Computed values

| formula | symmetry | system | observed | method | remark | result |
|---|---|---|---|---|---|---|
| ScInSb<sub>2</sub>S<sub>6</sub> | R3m | - | - | GW (G0W0 from PBEsol) | - | computed energy band gap 1.11 eV |
| RhCu<sub>2</sub>Ga | P4/mmm | +2% axial strain in the [110] direction | - | DFT (LDA) | - | V/N 12.3 Å3/atom |
| ZrNbTi<sub>2</sub>Si<sub>4</sub> | Pm | - | - | AM05 | - | V/N 15.3 Å3/atom |
| Y2RuNiZn | Imm2 | -1% biaxial strain in the (001) plane | - | DFT-r2SCAN | - | a-axis lattice constant 4.072 Å; lattice constant b 8.179 Å; c-axis lattice parameter 5.668 Å; density 7.089 g/cm3; mean nearest-neighbour (NN) spacing 2.646 Å; smallest first-neighbour distance of zinc 2.525 Å |
| Hf2Cr3Mn | R-3m | +3.6% uniaxial strain along [11-20] | - | PET-OMat-S (machine-learned potential) | - | strain energy per atom 9.665 meV per atom; stress along the uniaxial loading direction (positive for tension) 6.038 GPa |
| SrBeSbH | P3m1 | -1.5% axial strain in the [0001] direction | - | DFT-HSE06 | - | computed energy band gap 2.00 eV |
| GaO | Immm | - | - | GW (G0W0 from HSE06) | - | computed direct band gap 3.983 eV |
| Li<sub>2</sub>SnF<sub>6</sub> | P-31m | - | - | r2SCAN+D3(BJ)-ATM | - | V/N 10.5 Å3/atom |
| AgIn<sub>3</sub>Ga<sub>2</sub>S<sub>4</sub>Se<sub>4</sub> | P-4 | - | - | PBEsol+D3 | doubtful: it includes the strain energy of another functional's geometry | E<sub>f</sub> -0.54 eV atom⁻¹ |
| CaRuCdH<sub>6</sub> | Cm | - | - | DFT-r2SCAN | - | avg. NN distance at the Ca site (10 neighbors) 2.472 Å |
| Ba<sub>2</sub>TaSnO<sub>6</sub> | P4/mmm | - | - | DFT-HSE06 | doubtful: it includes the strain energy of another functional's geometry | E<sub>f</sub> -2.59 eV atom⁻¹ |
| MoN | R3m | at the lattice parameters of TiN | unstrained MoN (phase not stated): band gap 0 eV (a metal, no gap) | r2SCAN-L | - | computed energy band gap 0.00 eV |
| Mo<sub>3</sub>Rh | Fm-3m | - | - | HISS | - | density of states N(E) averaged over approximately E<sub>F</sub> ± 0.2 eV 1.469 states/eV per atom; average Fermi velocity 3.184 10⁵ m/s |
| NaCd2GaO4 | I-42m | on the lattice of AgCd2GaO4 | - | r2SCAN+rVV10 | - | computed energy band gap 1.40 eV |
| KLi2Sb | Pmmn | on the lattice of KLi2As | - | DFT-HSE06 | - | computed energy band gap 1.53 eV |
| Rb<sub>3</sub>O<sub>4</sub>F | I4/mmm | - | - | DFT-PBEsol | - | E<sub>f</sub> -1.26 eV atom⁻¹ |
| InZrAg | P6<sub>3</sub>/mmc | - | - | PET-MAD-S 1.6 (machine-learned potential) | - | lowest ω<sub>opt</sub>(Γ) (< 0 if imaginary) 51.63 1/cm |
| Cs<sub>2</sub>KLa<sub>3</sub>Te<sub>3</sub>Se<sub>3</sub> | P1 | - | - | DFT-r2SCAN | - | mean nearest-neighbour (NN) distance of selenium for a coordination number of 3 3.041 Å |
| Zn3STe2 | C222 | - | - | DFT-HSE06 | - | V/N 23.3 Å3/atom |
| SrLaNi2N2 | P-4m2 | - | - | TPSS | - | computed energy band gap 0.00 eV |
| Li2ScBS4 | I-4 | - | - | mBJ | - | computed energy band gap 3.08 eV |
| Mg<sub>3</sub>BN<sub>3</sub> | P4/mmm | at a pressure of 5 GPa | Mg3BN3 (P63/mmc) at ambient pressure: volume 12.46 Å³/atom (diffraction) | B1WC | - | V/N 10.1 Å3/atom |
| Sr<sub>2</sub>Hf<sub>3</sub>O<sub>8</sub> | C2/m | - | - | DFT-HSE06 | - | a-axis lattice constant 11.86 Å; lattice constant b 6.519 Å; c-axis lattice parameter 5.457 Å; density 7.054 g/cm3; mean nearest-neighbour (NN) spacing 2.126 Å; interaxial angle β in the conventional cell 110.7 degrees |
| Zr<sub>3</sub>Mo<sub>3</sub>C<sub>4</sub> | C2 | - | - | DFT-PBEsol | - | lowest ω<sub>opt</sub>(Γ) (< 0 if imaginary) 136.9 1/cm; e-ph coupling constant 0.626; electron MFP at room temperature 2.208 nm |
| ordered NaCd<sub>0.5</sub>Zn<sub>0.5</sub>F<sub>3</sub> | Fm-3m | - | - | DFT-HSE06 | - | lowest ω<sub>opt</sub>(Γ) (< 0 if imaginary) -137.4 1/cm |
| VTa<sub>2</sub>B<sub>2</sub> | P4/mbm | - | - | DFT-PBEsol | - | computed energy band gap 0.00 eV |
| MoOBr<sub>2</sub>I<sub>2</sub> | C2/m | - | - | r2SCAN+rVV10 | - | density of states N(E) averaged over approximately E<sub>F</sub> ± 0.2 eV 0.273 states/eV per atom |
| VPb<sub>2</sub>Cl<sub>6</sub> | C2/m | - | - | rVV10 | without LO-TO splitting | highest phonon wavenumber at q = 0 (without LO–TO splitting) 257 1/cm |
| BiSbSeTe2 | P2/m | - | - | PET-OMat-S+D3(BJ) (machine-learned potential) | - | incompressibility 34 GPa |
| InAl7As5Bi3 | R3m | - | - | DFT-PBEsol | without LO-TO splitting | highest phonon wavenumber at q = 0 (without LO–TO splitting) 351 1/cm |
| Hf<sub>2</sub>TiV<sub>3</sub>In<sub>2</sub>C<sub>2</sub> | Fmmm | - | - | DFT-PBEsol | - | E<sub>f</sub> -0.37 eV atom⁻¹ |
| MoRu<sub>2</sub> | Cmcm | - | - | DFT-r2SCAN | - | density 11.63 g/cm3; mean nearest-neighbour (NN) spacing 2.678 Å; a-axis lattice constant 2.752 Å; lattice constant b 14.19 Å; c-axis lattice parameter 4.359 Å; avg. NN distance at the Ru site (12 neighbors) 2.717 Å |